C11: calculated and measured

trigonal Se. Calculations give 22.8 GPa with r²SCAN+rVV10, 34.61 GPa with PET-OMat-S+D3(BJ) (machine-learned potential), 7.72 GPa with DFT (PBE), 18.11 GPa with LAK, 9.42 GPa with MS2, 22.7 GPa with r²SCAN+rVV10 and r²SCAN, 13.47 GPa with r2SCAN meta-GGA and 6.42 GPa with PET-MAD-S 1.6 (machine-learned potential). Measurements give 18.6 GPa (trigonal, single crystal, 298 K) and 18.7 GPa (hexagonal, single crystal, 300 K).

CsCl (Pm-3m). Calculations give 36.53 GPa with PBE+D3(BJ), 44.49 GPa with DFT-LDA and 57.74 GPa with PET-MAD-S 1.6 (machine-learned potential). Experiment gives 36.4 GPa (cubic, 298 K) and 36.44 GPa (single crystal, 298 K).

pyrochlore Y2Ti2O7 (Fd-3m). Calculations give 332 GPa with DFT (PBE), 316 GPa with RPBE, 372 GPa with DFT-LDA, 356 GPa with MS2, 318 GPa with vdW-DF2, 357 GPa with B3LYP, 352 GPa with DFT (PBEsol) and 371 GPa with HSE06 hybrid DFT. Measurements give 329.5 GPa (single crystal, resonant ultrasound spectroscopy).

MgAl2O4 spinel (Fd-3m). Calculations give 283 GPa with DFT-LDA, 284 GPa with PBE0, 284 GPa with HSE06 hybrid DFT, 283 GPa with r2SCAN meta-GGA, 290 GPa with LAK, 265.8 GPa with DFT (PBEsol), 243 GPa with RPBE and 255 GPa with DFT (PBE). Experiment gives 279 GPa (cubic, single crystal), 282 GPa (single crystal) and 282.9 GPa (cubic, single crystal, 298 K).